Simulation summary

Crystal & Symmetry & measured & Theory & V/N [Å3/atom] \\
\hline
TaH2 & P-3m1 & - & r2SCAN & 7.7 \\
La$_4$Th & #166 & - & r2SCAN & 36.0 \\
ZrAu$_2$ & #139 & - & PBEsol & 18.3 \\
LaMo$_2$Ru$_2$Si$_2$ & #65 & - & r2SCAN & 17.4 \\
ZnGa$_2$P$_3$H$_3$Se & #36 & - & r2SCAN & 17.7 \\
Li$_2$ThP$_2$ & #164 & - & HSE06+D3 & 19.4 \\
LuAu3 & Pmmn & - & r2SCAN+rVV10 & 18.7 \\
La$_4$Y$_2$O$_6$Te$_3$ & #139 & - & r2SCAN & 21.4 \\
Cs6OSe2 & Fm-3m & - & r2SCAN+rVV10 & 37.0 \\
Ca3Cu2FeN4 & Pmmm & - & r2SCAN & 14.2 \\
GdOsH6 & P2/c & - & r2SCAN & 8.5 \\
Bi2GeTe4 & R-3m & volume = 29.61 Å³/atom (diffraction) & r2SCAN+rVV10 & 32.5 \\
Cs$_3$Tl$_3$WO$_6$ & #146 & - & r2SCAN & 21.7 \\
KH4ClF4 & P2 & - & r2SCAN+rVV10 & 15.0 \\
CsLiCaS2 & I-4m2 & - & r2SCAN & 29.4 \\
Li3AuTe2 & R-3c & - & r2SCAN+rVV10 & 23.7 \\
OsBeSi & #129 & - & r2SCAN & 11.6 \\
KAu2 Laves phase & P63/mmc & volume = 22.34 Å³/atom (diffraction) & LDA & 21.2 \\
Lu$_2$Ir$_2$Ga & #71 & - & r2SCAN+rVV10 & 18.9 \\
Ba$_2$HgZnN$_2$ & #139 & - & r2SCAN & 20.6 \\
Sn$_3$P$_4$ & #14 & - & r2SCAN & 23.9 \\
bismuthyl nitrate & #39 & - & vdW-DF-cx & 13.9 \\
Ag2AsOF5 & Imm2 & - & r2SCAN+rVV10 & 16.6 \\
Rb3KAuCl3 & Amm2 & - & r2SCAN+rVV10 & 29.5 \\